Calculated properties

When ZnAl2Se2S2 in C2 is calculated with hybrid DFT (HSE06), the computed Eg is 3.54 eV.
We ran HSE06+D3 on rhombohedral AsBiSe2Te in R3m and found that its computed Eg is 0.38 eV.
We ran the study of a defect (r²SCAN+rVV10, against HSE06's band edges, with one trapped carrier's self-interaction removed) on the F interstitial (F_i) in monoclinic As2O3 (arsenic(III) oxide) in P2_1 and found that its defect formation energy for a midgap Fermi level, minimized over the allowed atomic chemical potentials is 0.26 eV and its formation energy of the interstitial with the Fermi level at midgap, referenced to the pure element is -2.40 eV.
When cubic ordered CaTe0.25S0.75 in Pm-3m is calculated with DFT (r2SCAN), the magnetic moment per atom is 0.00 Bohr magnetons per atom.
When rhombohedral Bi2S4Sr3Te2 in R-3m is calculated with hybrid DFT (HSE06), the computed min. direct gap is 1.45 eV.
We ran DFT (r2SCAN) on orthorhombic HfMoNb2(001) surface in Immm and found that its surface formation energy is 2.37 J/m².
We ran the study of a defect (r²SCAN, against HSE06's band edges) on interstitial Zn in ZrSnO4 in Cmmm and found that its defect formation energy for a midgap Fermi level, minimized over the allowed atomic chemical potentials is -0.11 eV and its formation energy of the interstitial with the Fermi level at midgap, referenced to the pure element is -0.58 eV.
We ran DFT (r2SCAN) on hexagonal Rb3As (rubidium arsenide) in P6_3/mmc and found that its formation enthalpy is -0.40 eV atom⁻¹.
When orthorhombic Ga4Rh2Sc5 in Pbam is calculated with DFT (r2SCAN), the shear elastic modulus is 47 GPa and the Young's modulus E is 122 GPa.
When substitutional Ti on the Bi site (Ti_Bi) in orthorhombic bismuth metasilicate in Cmc2_1 is calculated with r²SCAN, against HSE06's band edges, the donor transition level below the conduction band minimum is 0.86 eV, the acceptor CTL w.r.t. VBM is 3.98 eV and the ionization energy of the deepest defect level, measured from the nearer band edge is 0.86 eV.
When orthorhombic ordered MgTe0.75Se0.25 in Pmm2 is calculated with HSE06+D3, the volume per atom is 30.1 A^3/atom.
When layered LiMoO2 in R-3m is calculated with DFT (PBEsol), the magnetic moment per atom is 0.00 Bohr magnetons per atom.
When triclinic Cd3Pt(H2PO3)8·4H2O in P1 is calculated with hybrid DFT (HSE06), the computed Eg is 3.30 eV.
We ran DFT (r2SCAN) on monoclinic AgMo2O8Tm in P2/c (remark: 4f moments left out) and found that its magnetic moment per atom is 0.00 Bohr magnetons per atom.
When tetragonal AgGaTe2 (silver gallium telluride) in I-42d is calculated with DD-RSH-CAM, the computed DD-RSH-CAM band gap is 1.52 eV. In experiments on AgGaTe2 (I-42d), the band gap is 1.32 eV (chalcopyrite, 300 K).
When Ruddlesden-Popper barium orthostannate in I4/mmm is calculated with evGW0 from r²SCAN, the lowest direct quasiparticle bandgap at the evGW₀ level is 5.40 eV.
When rhombohedral Ba4HfO6 in R-3c is calculated with hybrid DFT (HSE06), the computed min. direct gap is 4.51 eV, the computed E_gap with SO coupling is 4.50 eV, the D_calc is 6.81 g/cm3 and the E_hull (compound itself excluded from the hull) is 57 meV per atom.
We ran r²SCAN+rVV10 on cubic S3Sc3Se in I4_132 and found that its elongation of the crystal's equilibrium form is 1, its flatness of the Wulff construction is 1, its Wulff-averaged surface energy is 0.739 J/m² and its energy of formation of a 5 nm nanocrystal is -1.993 eV atom⁻¹.
When triclinic AlCa10O50Si10TaTi8 in P-1 is calculated with hybrid DFT (HSE06), the computed E_gap with SO coupling is 4.54 eV.
We ran r²SCANh on trigonal Bi2Mg4O9 in P-3c1 and found that its computed min. direct gap is 2.81 eV, its D_calc is 6.43 g/cm3 and its E_hull (compound itself excluded from the hull) is 1 meV per atom.
When orthorhombic Tl5Y3 in Cmcm is calculated with DFT (r2SCAN), the formation enthalpy is -0.42 eV atom⁻¹.
When the S interstitial (S_i) in orthorhombic Ba5Ga6O14 in Cmc2_1 is calculated with DFT (r2SCAN) (remark: for that concentration alone), the S–host binding energy for a single guest atom is -1.34 eV.
When LaGd7Nb8O32 in C2 is calculated with hybrid DFT (HSE06), the computed E_gap with SO coupling is 5.25 eV.
When tetragonal PdSe (palladium(II) selenide) in P4_2/m is calculated with DFT (r2SCAN), the volume per atom is 20.1 A^3/atom. As measured, PdSe (P42/mbc) has a volume of 19.50 Å³/atom (153 K, diffraction).